Calculated properties

| formula | space group | system | measured | method | average volume per atom [A^3/atom] |
|---|---|---|---|---|---|
| L12 TiPd₃ | - | - | volume = 13.94 Å³/atom (diffraction) | DFT (LDA) | 14.1 |
| Sc3Rh2Au | P-3m1 | - | - | PET-OMAD-S (machine-learned potential) | 17.0 |
| MgZnSe2 | P3m1 | - | - | rSCAN | 24.4 |
| NaLiSe | F-43m | - | - | PET-OMAD-S (machine-learned potential) | 22.2 |
| Heusler MgNi₂In | Fm-3m, No. 225 | - | - | DFT (LDA) | 13.6 |
| rock-salt TaC | Fm-3m | at 16 GPa | TaC (Fm-3m) at ambient pressure: volume = 11.04 Å³/atom (diffraction) | CHGNet 0.3.0 (machine-learned potential) | 10.7 |
| In2GaN3 | I-4m2 | - | - | PET-OMAD-S (machine-learned potential) | 14.0 |
| shandite Rh₃Sn₂S₂ | R-3m, No. 166 | - | - | DFT-PBEsol | 17.3 |
| purple plague (AuAl2) | Fm-3m | - | volume = 18.00 Å³/atom (diffraction) | DFT (r2SCAN) | 18.1 |
| rutile iridium oxide | - | - | volume = 10.68 Å³/atom (diffraction) | DFT-PBE | 10.8 |
| ruthenium aluminide | P6₃/mmc, No. 194 | - | RuAl (Pm-3m): volume = 13.39 Å³/atom (diffraction) | DFT-PBEsol | 13.8 |
| orthorhombic silicon disulfide | - | +2.4% isotropic strain within the (100) plane | unstrained SiS2 (Ibam): volume = 24.96 Å³/atom (diffraction) | DFT (LDA) | 23.2 |
| InSc₂N₃ | I-4m2, No. 119 | - | - | AM05 | 14.8 |
| GaAl₂PAs₂ | Cm, No. 8 | - | - | BLYP+D3 | 23.1 |
| TiTaRu₂ | P4/mmm, No. 123 | - | - | DFT (r2SCAN) | 15.1 |
| HfNbC₂ | P4/mmm, No. 123 | 1/1 superlattice | - | DFT-PBEsol | 11.6 |
| perovskite Ti₃AlC | - | -2.25% isotropic strain within the (001) plane | - | DFT (r2SCAN) | 14.0 |
| Pb4Te3Se | Pm-3m | - | - | DFT (LDA) | 31.7 |
| rorisite (CaFCl) | P4/nmm | - | volume = 17.23 Å³/atom (diffraction) | DFT-PBE | 17.7 |
| alpha-Sn | Fd-3m | +1.5% biaxial strain in the (110) plane | unstrained Sn (Fd-3m): volume = 34.19 Å³/atom (diffraction) | DFT-PBEsol | 35.7 |
| cesium auride | Pm-3m, No. 221 | +0.5% isotropic strain within the (001) plane | unstrained CsAu (Pm-3m): volume = 38.60 Å³/atom (293 K, diffraction) | rSCAN | 39.6 |
| antiperovskite Sr3NSb | Pm-3m | +0.8% biaxial strain in the (111) plane | - | PET-OMAD-S+D3(BJ) (machine-learned potential) | 26.1 |
| GaBP₂ | P-4m2, No. 115 | at 3 GPa | - | PET-OMat-S (machine-learned potential) | 15.5 |
| hexagonal diamond silicon | - | - | Si (Fd-3m): volume = 20.02 Å³/atom (300 K, diffraction) | DFT-PBE | 20.4 |
| KAg₃Cl₄ | Pm-3m, No. 221 | - | - | PBE+D4 | 23.3 |
| wurtzite silicon carbide | - | at 4 GPa | SiC (P63mc) at ambient pressure: volume = 10.34 Å³/atom (diffraction) | GFN1-xTB (tight binding) | 11.1 |
| cristobalite-type BPO4 | I-4 | - | volume = 10.38 Å³/atom (diffraction) | BLYP | 11.0 |
| potassium hydride | Fm-3m, No. 225 | - | volume = 23.15 Å³/atom (diffraction) | MS2 | 22.3 |
| NaCl-type scandium monosulfide | - | - | volume = 17.23 Å³/atom (diffraction) | DFT (r2SCAN) | 17.7 |
| W5Mo3 | R32 | - | - | DFT (r2SCAN) | 16.0 |
| C15 MgCu₂ | - | - | volume = 14.42 Å³/atom (diffraction) | PW91 | 14.6 |
| PtCu | P-6m2, No. 187 | - | - | PET-MAD-S 1.6 (machine-learned potential) | 13.7 |